Within r2SCAN meta-GGA, orthorhombic NbTa$_{2}$MoB$_{4}$ (Amm2) is found to have a calculated density of 11.18 g cm⁻³, a mean nearest-neighbour (NN) spacing of 2.124 Å, a unit-cell parameter a of 6.284 Å, a lattice constant b of 3.255 Å, a unit-cell parameter c of 8.626 Å and a mean Ta-site bond distance (CN = 7) of 2.412 Å.
Within r2SCAN meta-GGA, tetragonal Ca$_{4}$PbTeSe$_{4}$ (I4/m) is found to have a calculated density of 4.781 g cm⁻³, a mean nearest-neighbour (NN) spacing of 2.966 Å, a unit-cell parameter a of 9.600 Å, a unit-cell parameter c of 6.113 Å and a mean Ca-site bond distance (CN = 6) of 3.031 Å.
Within r2SCAN meta-GGA, orthorhombic BaTeBr (Immm) is found to have a calculated density of 4.765 g cm⁻³, a mean nearest-neighbour (NN) spacing of 3.122 Å, a unit-cell parameter a of 4.863 Å, a lattice constant b of 6.272 Å, a unit-cell parameter c of 15.76 Å and an average distance from the Te site to the atoms in its nearest-neighbour shell of 2.799 Å.
P4Te3 (R-3m) was studied in DFT (PBEsol), where its calculated density equals 5.584 g cm⁻³, its mean nearest-neighbour (NN) spacing equals 2.652 Å, its unit-cell parameter a equals 3.808 Å, its unit-cell parameter c equals 35.99 Å and its average distance from the P site to the atoms in its nearest-neighbour shell equals 2.665 Å.
Within r2SCAN meta-GGA, orthorhombic InGa$_{2}$NAs$_{2}$ (Imm2) is found to have a calculated density of 5.786 g cm⁻³, a mean nearest-neighbour (NN) spacing of 2.282 Å, a unit-cell parameter a of 3.807 Å, a lattice constant b of 3.894 Å, a unit-cell parameter c of 16.19 Å and a mean N-site bond distance (CN = 4) of 2.179 Å.
monoclinic Mg$_{2}$VN$_{3}$ (C2/c) was studied in r2SCAN meta-GGA, where its calculated density equals 3.520 g cm⁻³, its mean nearest-neighbour (NN) spacing equals 1.903 Å, its unit-cell parameter a equals 9.305 Å, its lattice constant b equals 5.967 Å, its unit-cell parameter c equals 5.461 Å and its β angle of the conventional unit cell equals 118.2 °.
Within HSE06 hybrid DFT, tetragonal silver aluminum sulfide (P4$_{2}$/m) is found to have a calculated density of 2.675 g cm⁻³, a mean nearest-neighbour (NN) spacing of 2.301 Å, a unit-cell parameter a of 6.467 Å, a unit-cell parameter c of 5.907 Å and a mean S-site bond distance (CN = 3) of 2.311 Å. As measured, AgAlS2 (chalcopyrite, I-42d) has a density of 3.94 g/cm³.
Within r2SCAN meta-GGA, BaLuPd2P2 (P-3m1) is found to have a calculated density of 7.737 g cm⁻³, a mean nearest-neighbour (NN) spacing of 2.670 Å, a unit-cell parameter a of 4.168 Å, a unit-cell parameter c of 8.375 Å and a mean Lu-site bond distance (CN = 12) of 2.996 Å.
tetragonal Ba$_{2}$YO$_{4}$ (I4/mmm) was studied in r2SCAN meta-GGA, where its calculated density equals 5.502 g cm⁻³, its mean nearest-neighbour (NN) spacing equals 2.306 Å, its unit-cell parameter a equals 4.386 Å, its unit-cell parameter c equals 13.42 Å and its mean Y-site bond distance (CN = 6) equals 2.217 Å.
Within r2SCAN meta-GGA, hexagonal Mg$_{2}$Cu (P6$_{3}$/mmc) is found to have a calculated density of 3.572 g cm⁻³, a mean nearest-neighbour (NN) spacing of 2.719 Å, a unit-cell parameter a of 4.590 Å, a unit-cell parameter c of 5.715 Å and a mean Cu-site bond distance (CN = 11) of 2.884 Å.
orthorhombic GaAl$_{2}$N$_{3}$ (Imm2) was studied in r2SCAN meta-GGA, where its calculated density equals 4.272 g cm⁻³, its mean nearest-neighbour (NN) spacing equals 1.897 Å, its unit-cell parameter a equals 3.121 Å, its lattice constant b equals 9.361 Å, its unit-cell parameter c equals 4.409 Å and its mean N-site bond distance (CN = 4) equals 1.911 Å.
Within r2SCAN meta-GGA, orthorhombic RhB$_{2}$ (Pmmn) is found to have a calculated density of 7.488 g cm⁻³, a mean nearest-neighbour (NN) spacing of 1.905 Å, a unit-cell parameter a of 2.987 Å, a lattice constant b of 4.606 Å, a unit-cell parameter c of 4.014 Å and a mean Rh-site bond distance (CN = 8) of 2.204 Å.
Within rVV10, tetragonal Co$_{2}$CrSe$_{4}$ (P-42m) is found to have a calculated density of 5.298 g cm⁻³, a mean nearest-neighbour (NN) spacing of 2.309 Å, a unit-cell parameter a of 5.326 Å, a unit-cell parameter c of 5.368 Å and a mean Se-site bond distance (CN = 3) of 2.316 Å.
Within r2SCAN meta-GGA, tetragonal MgY$_{2}$Cu (P4mm) is found to have a calculated density of 4.521 g cm⁻³, a mean nearest-neighbour (NN) spacing of 2.983 Å, a unit-cell parameter a of 3.358 Å, a unit-cell parameter c of 8.651 Å and a mean Cu-site bond distance (CN = 13) of 3.115 Å.
Within r2SCAN meta-GGA, tetragonal Li$_{2}$CdGeSe$_{4}$ (I-42m) is found to have a calculated density of 4.728 g cm⁻³, a mean nearest-neighbour (NN) spacing of 2.576 Å, a unit-cell parameter a of 7.340 Å, a unit-cell parameter c of 6.712 Å and a mean Li-site bond distance (CN = 14) of 3.343 Å. Experiment gives Li2CdGeSe4 (orthorhombic) a density of 4.357 g/cm³ (X-ray density).
ilmenite-type MnSnO3 (R-3) was studied in HSE06 hybrid DFT (remark: not the ground state), where its calculated density equals 6.112 g cm⁻³, its mean nearest-neighbour (NN) spacing equals 2.055 Å, its unit-cell parameter a equals 5.362 Å, its unit-cell parameter c equals 14.51 Å and its mean Mn-site bond distance (CN = 6) equals 2.236 Å. In experiments on MnSnO3 (R-3), a = 5.359, c = 14.505 Å (diffraction).
HfIr7 (Fm-3m) was studied in r2SCAN meta-GGA, where its calculated density equals 21.47 g cm⁻³, its mean nearest-neighbour (NN) spacing equals 2.752 Å, its unit-cell parameter a equals 7.783 Å and its mean Hf-site bond distance (CN = 12) equals 2.752 Å.
Li3ScAs2 (P-3m1) was studied in DFT (PBEsol), where its calculated density equals 3.840 g cm⁻³, its mean nearest-neighbour (NN) spacing equals 2.538 Å, its unit-cell parameter a equals 4.103 Å, its unit-cell parameter c equals 6.395 Å and its mean Sc-site bond distance (CN = 6) equals 2.816 Å.
Rh2CuSi (Fm-3m) was studied in r2SCAN meta-GGA, where its calculated density equals 9.922 g cm⁻³, its mean nearest-neighbour (NN) spacing equals 2.529 Å, its unit-cell parameter a equals 5.839 Å and its mean Si-site bond distance (CN = 8) equals 2.529 Å.
Within r2SCAN meta-GGA, hexagonal HfNbCSb (P6$_{3}$mc) is found to have a calculated density of 10.11 g cm⁻³, a mean nearest-neighbour (NN) spacing of 2.418 Å, a unit-cell parameter a of 3.423 Å, a unit-cell parameter c of 13.12 Å and a mean Nb-site bond distance (CN = 3) of 2.265 Å.
Within r2SCAN meta-GGA, tetragonal Y$_{2}$SiTe (P4/mmm) is found to have a calculated density of 5.079 g cm⁻³, a mean nearest-neighbour (NN) spacing of 2.995 Å, a unit-cell parameter a of 4.266 Å, a unit-cell parameter c of 5.990 Å and a mean Te-site bond distance (CN = 6) of 3.009 Å.
Within DFT (PBEsol), orthorhombic K$_{2}$PdSe$_{2}$ (Immm) is found to have a calculated density of 4.330 g cm⁻³, a mean nearest-neighbour (NN) spacing of 2.818 Å, a unit-cell parameter a of 3.755 Å, a lattice constant b of 7.264 Å, a unit-cell parameter c of 9.633 Å and a mean Se-site bond distance (CN = 2) of 2.476 Å.
trigonal Cd$_{2}$Ga$_{2}$S$_{5}$ (P-3m1) was studied in HSE06+D3, where its calculated density equals 4.512 g cm⁻³, its mean nearest-neighbour (NN) spacing equals 2.380 Å, its unit-cell parameter a equals 3.778 Å, its unit-cell parameter c equals 15.62 Å and its mean Cd-site bond distance (CN = 6) equals 2.662 Å.
monoclinic Na$_{2}$CuGaF$_{6}$ (C2/m) was studied in r2SCAN meta-GGA, where its calculated density equals 3.540 g cm⁻³, its mean nearest-neighbour (NN) spacing equals 1.922 Å, its unit-cell parameter a equals 6.686 Å, its lattice constant b equals 8.538 Å, its unit-cell parameter c equals 5.521 Å and its β angle of the conventional unit cell equals 119.2 °.
Within HSE06 hybrid DFT, Cd4SnS5 (Imm2) is found to have a calculated density of 4.481 g cm⁻³, a mean nearest-neighbour (NN) spacing of 2.569 Å, a unit-cell parameter a of 4.177 Å, a lattice constant b of 21.77 Å, a unit-cell parameter c of 5.939 Å and a mean S-site bond distance (CN = 4) of 2.604 Å.
Within HSE06 hybrid DFT, tetragonal CsRbGeCl$_{4}$ (I4mm) is found to have a calculated density of 3.054 g cm⁻³, a mean nearest-neighbour (NN) spacing of 2.846 Å, a unit-cell parameter a of 5.267 Å, a unit-cell parameter c of 16.97 Å and a ⟨d$_{NN}$⟩ for Cl of 2.665 Å.
Within r2SCAN meta-GGA, trigonal Zr$_{2}$PdCu$_{3}$Al$_{2}$ (P3m1) is found to have a calculated density of 7.019 g cm⁻³, a mean nearest-neighbour (NN) spacing of 2.578 Å, a unit-cell parameter a of 4.237 Å, a unit-cell parameter c of 8.115 Å and a mean Cu-site bond distance (CN = 11) of 2.706 Å.
Within r2SCAN meta-GGA, orthorhombic Ag$_{2}$ZnSiSe$_{4}$ (Pmn2$_{1}$) is found to have a calculated density of 5.378 g cm⁻³, a mean nearest-neighbour (NN) spacing of 2.386 Å, a unit-cell parameter a of 7.756 Å, a lattice constant b of 7.343 Å, a unit-cell parameter c of 6.778 Å and an average distance from Se to its 4 nearest neighbors of 2.519 Å.
Ti2Pd2NiCuZn2 (P-4m2) was studied in r2SCAN meta-GGA, where its calculated density equals 8.448 g cm⁻³, its mean nearest-neighbour (NN) spacing equals 2.602 Å and its mean Pd-site bond distance (CN = 8) equals 2.617 Å.
tetragonal Ti$_{3}$RhMnCo (I4/mmm) was studied in DFT (PBEsol), where its calculated density equals 7.547 g cm⁻³, its mean nearest-neighbour (NN) spacing equals 2.549 Å, its unit-cell parameter a equals 4.188 Å, its unit-cell parameter c equals 18.09 Å, its average distance from Co to its 8 nearest neighbors equals 2.546 Å and its average distance from Mn to its 8 nearest neighbors equals 2.547 Å.
monoclinic Hg$_{2}$Ag$_{3}$ (C2/m) was studied in r2SCAN meta-GGA, where its calculated density equals 12.59 g cm⁻³, its mean nearest-neighbour (NN) spacing equals 2.928 Å, its unit-cell parameter a equals 9.445 Å, its lattice constant b equals 4.166 Å, its unit-cell parameter c equals 6.762 Å and its β angle of the conventional unit cell equals 134.1 °. When Hg2Ag3 (paraschachnerite, Cmcm) is measured, the density is 12.98 g/cm³ (X-ray density from cell).
cubic ScPtP (F-43m) was studied in r2SCAN meta-GGA, where its calculated density equals 8.288 g cm⁻³, its mean nearest-neighbour (NN) spacing equals 2.603 Å, its unit-cell parameter a equals 6.011 Å and its mean P-site bond distance (CN = 4) equals 2.603 Å.